Simulation summary

MnBi2Te4, 2D sheet by SCAN → electron affinity 4.06 eV
RbZn2BO3F2 [R32] by mBJ → hole mass (harmonic mean over directions) 2.696 m_e
Ir2P [Fm-3m] by PBEsol → density of states within about 0.2 eV of the Fermi level 0.305 states/eV per atom, mean Fermi velocity 9.780 10⁵ m/s, Drude plasma energy (mean over directions) 7.791 eV, resistivity times mean free path, ρλ (mean over directions) 9.157 10⁻¹⁶ Ω m²
rock-salt CsF [Fm-3m], at 2 GPa by PBEsol → mean electron mass 0.57 electron masses
MnRhNiSn [F-43m], at 15 GPa by PBEsol → volume 13.3 Å³ per atom
W2BSi [P-6m2] by PBE → density of states within about 0.2 eV of the Fermi level 0.584 states/eV per atom, mean Fermi velocity 3.823 10⁵ m/s
Sn5MgO6 [P4mm], +1.6% biaxial strain in the (001) plane, other dimensions held by LDA → calculated smallest direct gap 1.370 eV
SrCoCO2 [P4/mmm] by revPBE (remark: doubtful: it includes the strain energy of another functional's geometry) → energy of formation -0.51 eV per atom
Re3B [Cmcm], +3% uniaxial strain along [010] by PET-OMat-S (machine-learned potential) → volume 12.7 Å³ per atom [lab value: unstrained Re3B (Cmcm): volume = 12.21 Å³/atom (diffraction)]
Ba2HfPbO6 [P4/mmm], +1.2% uniaxial strain along [001] by r2SCAN → energy relative to the unstrained cell 1.583 meV/atom, uniaxial stress, positive in tension 2.750 GPa
In2Al2NAs3 [R3m] by GFN1-xTB (tight binding) → volume 21.8 Å³ per atom
Sc5AlIn2N8 [P2], -2.25% biaxial strain in the (001) plane by PBEsol → volume 10.8 Å³ per atom
PdNiSi2 [Pmn21], +1.2% uniaxial strain along [010] by PBEsol → lattice constant a 3.359 Å, lattice constant b 5.434 Å, lattice constant c 5.831 Å, density 6.905 g/cm³, mean distance to the nearest neighbour 2.335 Å, shortest distance from Si to its first shell of neighbours 2.332 Å
Mg3Ag [P63/mmc] by PBE → energy of formation -0.13 eV per atom
MoO2, 2D sheet, +4% biaxial strain in its plane by PBE → energy relative to the unstrained cell 67.11 meV/atom, mean in-plane stress, positive in tension 10.69 N/m
BiNb2SbS4 [P-3m1], -0.5% biaxial strain in the (0001) plane by PBE → strain normal to the (0001) plane 0.162 %
AgTaO3 [Pm-3m] by r2SCAN → volume 12.4 Å³ per atom [lab value: AgTaO3 (R3c): volume = 12.10 Å³/atom (diffraction)]
PdSeS [P21/c], -2% uniaxial strain along [001] by rev-vdW-DF2 → volume 20.6 Å³ per atom
NbRuAl2 [I-4m2] by PBEsol → density of states within about 0.2 eV of the Fermi level 0.536 states/eV per atom, mean Fermi velocity 3.723 10⁵ m/s
Pb2TiSnO6 [Pmm2], +0.5% biaxial strain in the (001) plane by SevenNet-0 (machine-learned potential) → energy relative to the unstrained cell 0.368 meV/atom, mean in-plane stress, positive in tension 0.878 GPa
CuIn2Al3O8 [Cm] by PBE → lattice constant a 17.10 Å, lattice constant b 3.269 Å, lattice constant c 5.744 Å, density 5.220 g/cm³, mean distance to the nearest neighbour 1.902 Å, β of the conventional cell 95.60 °
ScMnNi2P2 [Pmn21] by SevenNet-0 (machine-learned potential) → bulk modulus 143 GPa
chalcopyrite MgSiAs2 by PBEsol → calculated band gap 1.06 eV [lab value: band gap = 1.83 eV]
ScBP2 [P-3m1], +1.5% uniaxial strain along [0001] by PBE+D3(BJ) → lattice constant a 3.208 Å, lattice constant c 12.53 Å, density 3.501 g/cm³, mean distance to the nearest neighbour 2.175 Å, shortest distance from Sc to its first shell of neighbours 2.614 Å, longest distance from Sc to its first shell of neighbours 2.756 Å